- BCo (Pnma), +2.4% [010] uniaxial strain: GGA-PBEsol (remark: doubtful) D(E) averaged from about 0.2 eV below to about 0.2 eV above E_F 0.180 states/eV per atom
- ordered Ga0.5Al0.5 (P-3m1), (0001) biaxial strain, ε = +3.6%: GGA-PBE D(E) averaged from about 0.2 eV below to about 0.2 eV above E_F 0.382 states/eV per atom, average of the two in-plane principal stresses (tension taken as positive) 1.685 GPa
- AgAlCu (P3m1), [1-100]–[11-20] shear strain: +6.75%: LDA (remark: doubtful: the k-mesh, or the interpolation on it, may be too coarse) D(E) averaged from about 0.2 eV below to about 0.2 eV above E_F 0.290 states/eV per atom
- fcc Cu: GGA-PBE D(E) averaged from about 0.2 eV below to about 0.2 eV above E_F 0.304 states/eV per atom, average electron speed at the Fermi level 10.91 10⁵ m/s, G_Hill 50.36 GPa, VRH-averaged elastic modulus E 134.8 GPa, single-crystal elastic constant C11 173.7 GPa, single-crystal elastic constant C12 121.8 GPa; vs experiment: shear modulus = 45.5 GPa (polycrystal, 293 K), Young's modulus = 129.8 GPa (isotropic), C11 = 168.4 GPa (single crystal, 300 K), C12 = 122.5 GPa (fcc, single crystal, 298 K)
- HfO4W (P4/mmm): BLYP D(E) averaged from about 0.2 eV below to about 0.2 eV above E_F 0.874 states/eV per atom, G_Hill 107.3 GPa, VRH-averaged elastic modulus E 281.5 GPa, Poisson's ratio (Voigt–Reuss–Hill average) 0.311, longitudinal wave velocity of the polycrystalline aggregate 6.020 km/s, polycrystalline shear wave velocity 3.150 km/s
- Be2CaGe2 (P4/nmm): PBEsol+D3 D(E) averaged from about 0.2 eV below to about 0.2 eV above E_F 0.161 states/eV per atom
- GeSi4Ta2W (Pmm2): GGA-PBE D(E) averaged from about 0.2 eV below to about 0.2 eV above E_F 0.494 states/eV per atom
- cubic perovskite BaCrO3: r²SCAN (remark: not the ground state) D(E) averaged from about 0.2 eV below to about 0.2 eV above E_F 0.702 states/eV per atom, degree of spin polarisation around E_F 100 %, G_Hill 82.25 GPa, VRH-averaged elastic modulus E 214.2 GPa, single-crystal elastic constant C11 230.7 GPa, single-crystal elastic constant C12 154.8 GPa
- AsAuCu2S4 (P-42m): WC D(E) averaged from about 0.2 eV below to about 0.2 eV above E_F 0.450 states/eV per atom
- AgAl (R-3m), -3% uniaxial strain along [1-100]: PW91 D(E) averaged from about 0.2 eV below to about 0.2 eV above E_F 0.327 states/eV per atom
- AgCo (P-6m2), lattice fixed to that of CoCu: rSCAN D(E) averaged from about 0.2 eV below to about 0.2 eV above E_F 0.503 states/eV per atom, average electron speed at the Fermi level 5.684 10⁵ m/s, degree of spin polarisation around E_F -52.41 %, largest on-site spin moment 1.819 μB
- ZrCuSi2 (P4/nmm), -1% biaxial strain in the (001) plane: r²SCAN D(E) averaged from about 0.2 eV below to about 0.2 eV above E_F 0.354 states/eV per atom, strain energy E_s 2.370 meV atom⁻¹, average of the two in-plane principal stresses (tension taken as positive) -2.578 GPa
- CoCu3Ni2Sn2 (Pm), -3% [100] uniaxial strain: LDA D(E) averaged from about 0.2 eV below to about 0.2 eV above E_F 0.594 states/eV per atom, strain energy E_s 4.589 meV atom⁻¹, longitudinal stress in uniaxial tension (+) or compression (−) -3.720 GPa
- Ag2AlSn (P-6m2): SCAN (remark: doubtful) D(E) averaged from about 0.2 eV below to about 0.2 eV above E_F 0.283 states/eV per atom
- In3NPAs (P3m1): GGA-PBEsol D(E) averaged from about 0.2 eV below to about 0.2 eV above E_F 0.120 states/eV per atom
- Fe (Fm-3m): GGA-PBEsol (remark: doubtful) D(E) averaged from about 0.2 eV below to about 0.2 eV above E_F 1.626 states/eV per atom, average electron speed at the Fermi level 3.751 10⁵ m/s, G_Hill 191.9 GPa, VRH-averaged elastic modulus E 479.9 GPa, single-crystal elastic constant C11 473.3 GPa, single-crystal elastic constant C12 243.4 GPa; vs experiment: Fe (Im-3m): shear modulus = 82 GPa (polycrystal, electrolytic), Young's modulus = 210 GPa (welded)
- CuGeO2 (P4/nmm): vdW-DF-cx D(E) averaged from about 0.2 eV below to about 0.2 eV above E_F 0.337 states/eV per atom
- In3LiO2 (R-3m): GGA-PBEsol D(E) averaged from about 0.2 eV below to about 0.2 eV above E_F 0.483 states/eV per atom, single-crystal elastic constant C11 59.57 GPa, single-crystal elastic constant C12 50.25 GPa, single-crystal elastic constant C13 47.29 GPa, single-crystal elastic constant C33 74.29 GPa, single-crystal elastic constant C44 1.00 GPa
- Ge2Mo3C3Sn2 (P3m1): vdW-DF-C09 D(E) averaged from about 0.2 eV below to about 0.2 eV above E_F 0.522 states/eV per atom
- Cu2TlTe2 (I4/mmm), at 1 GPa: GGA-PBE D(E) averaged from about 0.2 eV below to about 0.2 eV above E_F 0.346 states/eV per atom
- B4MgTi (Pmmm): GGA-PBE D(E) averaged from about 0.2 eV below to about 0.2 eV above E_F 0.303 states/eV per atom
- Ge3C2 (Cm), +1.5% biaxial strain in the (001) plane: optB88-vdW D(E) averaged from about 0.2 eV below to about 0.2 eV above E_F 0.224 states/eV per atom
- osbornite (NTi), -0.8% [111] uniaxial strain: r²SCAN D(E) averaged from about 0.2 eV below to about 0.2 eV above E_F 0.396 states/eV per atom, average electron speed at the Fermi level 7.458 10⁵ m/s
- Rh4SnAs (R-3m): r²SCAN+rVV10 D(E) averaged from about 0.2 eV below to about 0.2 eV above E_F 0.517 states/eV per atom
- FSbSn (P-6m2), at 2 GPa: GGA-PBEsol D(E) averaged from about 0.2 eV below to about 0.2 eV above E_F 0.460 states/eV per atom, average electron speed at the Fermi level 7.148 10⁵ m/s
- NbS6W2, 2D slab, biaxial in-plane strain ε = +2%: r²SCAN+rVV10 D(E) averaged from about 0.2 eV below to about 0.2 eV above E_F 0.270 states/eV per atom
- Ti3AlN4 (C2/m), on the lattice of Sc3AlN4: WC D(E) averaged from about 0.2 eV below to about 0.2 eV above E_F 0.478 states/eV per atom
- Bi2LaLi (P4/nmm), -0.75% [110] uniaxial strain: GGA-PBE (remark: doubtful) D(E) averaged from about 0.2 eV below to about 0.2 eV above E_F 0.317 states/eV per atom
- Si5C4Ge (Imm2), -3% uniaxial strain along [010]: GGA-PBEsol D(E) averaged from about 0.2 eV below to about 0.2 eV above E_F 0.088 states/eV per atom, strain energy E_s 9.516 meV atom⁻¹, longitudinal stress in uniaxial tension (+) or compression (−) -8.816 GPa
- ordered Hf0.25Ti0.75Si0.5Ge0.5 (Pm), at 4.5 GPa: LDA D(E) averaged from about 0.2 eV below to about 0.2 eV above E_F 0.268 states/eV per atom
- TaMoN2 (Imm2): GGA-PBEsol D(E) averaged from about 0.2 eV below to about 0.2 eV above E_F 0.341 states/eV per atom, average electron speed at the Fermi level 5.081 10⁵ m/s
- MnFe4Co2Ni3 (P4mm): GGA-PBE D(E) averaged from about 0.2 eV below to about 0.2 eV above E_F 1.048 states/eV per atom, degree of spin polarisation around E_F -13.28 %, largest on-site spin moment 2.629 μB